Computed values

Within PBEsol+SOC, Sn<sub>2</sub>Ge<sub>3</sub>Si<sub>3</sub> in Cm (-0.8% uniaxial strain along [001]) is found to have a calculated band gap of 0.00 eV. molybdenum tungsten sulfide (MoW<sub>3</sub>S<sub>8</sub>) in Imm2 was studied in rVV10, where its calculated band gap equals 0.78 eV. In the lab, Mo0.25W0.75S2 (alloy, P63/mmc) shows a band gap of 2.27 eV (1 layer, 300 K, scanning tunnelling spectroscopy). Within r2SCAN meta-GGA, HfZrTi2O8 in C222 (+3% uniaxial strain along [010], other dimensions held) is found to have a calculated band gap of 2.69 eV. SrPd2Sb2 in I4/mmm (on the lattice of SrPd2As2) was studied in DFT (PBEsol), where its calculated band gap equals 0.00 eV. As measured, unstrained SrPd2Sb2 (ThCr2Si2 type, I4/mmm) has a band gap of 0 eV (a metal, no gap). NbCrAlC in P-6m2 (+2.4% biaxial strain in the (11-20) plane) was studied in MS2, where its calculated band gap equals 0.00 eV. Within DFT (PBEsol), TeSe in F-43m is found to have a calculated band gap of 0.00 eV. As measured, Se0.5Te0.5 (alloy, P3121) has an optical gap of 0.75 eV (approximate, nominal composition, optical absorption). anatase titanium dioxide (-3% biaxial strain in the (100) plane) was studied in HSEsol, where its calculated band gap equals 3.56 eV. In the lab, unstrained TiO2 (anatase, I41/amd) shows a band gap of 3.2 eV. HfSiC<sub>2</sub> in R3m was studied in optB88-vdW, where its calculated band gap equals 1.29 eV. An ultrathin sheet of bismuth(III) sulfide was studied in PBE0@PBE, where its calculated band gap equals 2.32 eV. Within DFT (PBE), titanium trisulfide in P2<sub>1</sub>/m is found to have a calculated band gap of 0.24 eV. As measured, it has a band gap of 1.3 eV. RhAl<sub>3</sub> intermetallic in P-6m2 (on the lattice of CoAl3) was studied in DFT (PBEsol), where its calculated band gap equals 0.00 eV. hafnium titanium nitride (Hf<sub>3</sub>TiN<sub>4</sub>) in C2/m was studied in DFT (PBEsol), where its calculated band gap equals 0.00 eV.